r2SCAN meta-GGA predicts that paraelectric CDP (under uniaxial strain of -4.5% in the [001] direction) (remark: doubtful: two programs disagree under PBEsol) has a lowest zone-center optical phonon frequency (negative if imaginary) of -752.3 cm-1. DFT (PBEsol) gives rutile (titania) ((001) plane strained biaxially by +3.6%) a lowest zone-center optical phonon frequency (negative if imaginary) of -129.6 cm-1, a one-third of the trace of the high-frequency dielectric tensor of 7.722 and a polarization-averaged long-wavelength refractive index of 2.779. As measured, unstrained TiO2 (rutile, P42/mnm) has an electronic permittivity of 7 and a refractive index of 2.616 (at 589 nm, lower of two principal indices). PET-MAD-S 1.6 (machine-learned potential) gives Lu6ZnInC2 (P4/mmm) a lowest zone-center optical phonon frequency (negative if imaginary) of 62.89 cm-1. DFT (PBEsol) gives Mg3ZnS4 (P-6m2) a lowest zone-center optical phonon frequency (negative if imaginary) of 39.58 cm-1 and a one-third of the trace of the high-frequency dielectric tensor of 5.095. MACE-MPA-0 (machine-learned potential) predicts that Pb4SnTe5 (C2/m) has a lowest zone-center optical phonon frequency (negative if imaginary) of 31.09 cm-1. SevenNet-l3i5 (machine-learned potential) gives LaBiSc2O6 (I-42m) a lowest zone-center optical phonon frequency (negative if imaginary) of -179.8 cm-1. PET-MAD-S 1.6+D3(BJ) (machine-learned potential) predicts that RuAsP (Pmn21) (under uniaxial strain of -2.25% in the [001] direction) has a lowest zone-center optical phonon frequency (negative if imaginary) of 127.4 cm-1. Stillinger-Weber (force field) predicts that a nanosheet of MoSeTe (-3% uniaxial strain along the shortest lattice vector) has a lowest zone-center optical phonon frequency (negative if imaginary) of 136.1 cm-1. DFT (PBEsol) predicts that CuAl5 (P-3m1) has a lowest zone-center optical phonon frequency (negative if imaginary) of 19.29 cm-1. DFT (PBEsol) gives ordered In0.5Ga0.5P0.5As0.5 (P3m1) ((0001) plane strained biaxially by -2.4%) a lowest zone-center optical phonon frequency (negative if imaginary) of 47.20 cm-1. AIREBO (force field) gives C (Fd-3m) (+3% biaxial strain in the (110) plane, other dimensions held) a lowest zone-center optical phonon frequency (negative if imaginary) of 1433 cm-1. DFT (PBE) gives MoAg (Cmmm) ((100) plane strained biaxially by -2%) a lowest zone-center optical phonon frequency (negative if imaginary) of 100.1 cm-1. r2SCAN meta-GGA gives alpha-germanium(IV) nitride ((0001) plane strained biaxially by -2.4%) a lowest zone-center optical phonon frequency (negative if imaginary) of 115.0 cm-1, a one-third of the trace of the high-frequency dielectric tensor of 4.714, a polarization-averaged long-wavelength refractive index of 2.171 and a ne − no of 0.041. As measured, unstrained Ge3N4 (Fd-3m) has a refractive index of 2.4 (Brillouin scattering combined with laser ultrasonics). PET-OMat-S (machine-learned potential) gives Hf2TiC3 (I4/mmm) a lowest zone-center optical phonon frequency (negative if imaginary) of 128.7 cm-1. DFT (PBE) gives Zn2SbBr (R-3m) a lowest zone-center optical phonon frequency (negative if imaginary) of 26.52 cm-1. PBE+D3(BJ) gives 1T-SnSSe (under uniaxial strain of +1.2% in the [11-20] direction) a lowest zone-center optical phonon frequency (negative if imaginary) of 141.2 cm-1. MACE-MPA-0 (machine-learned potential) predicts that Au4ZrS4 (I-42m) has a lowest zone-center optical phonon frequency (negative if imaginary) of -35.74 cm-1. r2SCAN meta-GGA gives antifluorite disodium oxide a lowest zone-center optical phonon frequency (negative if imaginary) of 245.6 cm-1, a one-third of the trace of the high-frequency dielectric tensor of 2.860, a polarization-averaged long-wavelength refractive index of 1.691 and a ne − no of 0.000. WC predicts that MoOS (P4/nmm) has a lowest zone-center optical phonon frequency (negative if imaginary) of 104.8 cm-1. Stillinger-Weber (force field) predicts that Cd2Hg5Se7 (R3m) has a lowest zone-center optical phonon frequency (negative if imaginary) of 21.30 cm-1. MEAM (force field) gives wurtzite AlN (P63mc) (-2.4% biaxial strain in the (0001) plane, other dimensions held) a lowest zone-center optical phonon frequency (negative if imaginary) of 177.4 cm-1. DFT (PBE) predicts that Nb2CN (Pmm2) has a lowest zone-center optical phonon frequency (negative if imaginary) of 182.1 cm-1. r2SCAN meta-GGA gives ordered Hg0.5Zn0.5Se (P3m1) a lowest zone-center optical phonon frequency (negative if imaginary) of 30.21 cm-1. MACE-MPA-0 (machine-learned potential) predicts that Mg4As2Se (P4/mmm) has a lowest zone-center optical phonon frequency (negative if imaginary) of 32.47 cm-1. DFT (PBEsol) gives CuAlTe2 (P3m1) (at 4 GPa) a lowest zone-center optical phonon frequency (negative if imaginary) of 21.85 cm-1. MACE-MPA-0 (machine-learned potential) predicts that tantalum phosphide (TaP) (P63/mmc) (under 2.5 GPa pressure) has a lowest zone-center optical phonon frequency (negative if imaginary) of 98.38 cm-1. PET-OMat-S (machine-learned potential) predicts that ordered Zr0.5Hf0.5O2 (P-4m2) ((001) plane strained biaxially by +2%) has a lowest zone-center optical phonon frequency (negative if imaginary) of -31.54 cm-1. r2SCAN meta-GGA predicts that tetragonal hafnia (+1.6% strain along the [100] axis, no transverse cell relaxation) has a lowest zone-center optical phonon frequency (negative if imaginary) of -62.32 cm-1, a one-third of the trace of the high-frequency dielectric tensor of 4.729 and a polarization-averaged long-wavelength refractive index of 2.175. Measurements on unstrained HfO2 (phase not stated) find an electronic permittivity of 4 (from refractive index squared) and a refractive index of 2.122 (at 589 nm). PET-OMat-S (machine-learned potential) predicts that ordered Ti0.5Zr0.5C (P63mc) has a lowest zone-center optical phonon frequency (negative if imaginary) of 112.2 cm-1. PET-OMat-S (machine-learned potential) predicts that LuScAl4O8 (C2/m) has a lowest zone-center optical phonon frequency (negative if imaginary) of -206.2 cm-1. r2SCAN meta-GGA predicts that ThAu2 (P6/mmm) (under 1.5 GPa pressure) has a lowest zone-center optical phonon frequency (negative if imaginary) of 64.84 cm-1. DFT (PBE) predicts that LiAgCl2 (P4/mmm) has a lowest zone-center optical phonon frequency (negative if imaginary) of -94.37 cm-1, a one-third of the trace of the high-frequency dielectric tensor of 3.950, a polarization-averaged long-wavelength refractive index of 1.987 and a ne − no of 0.000.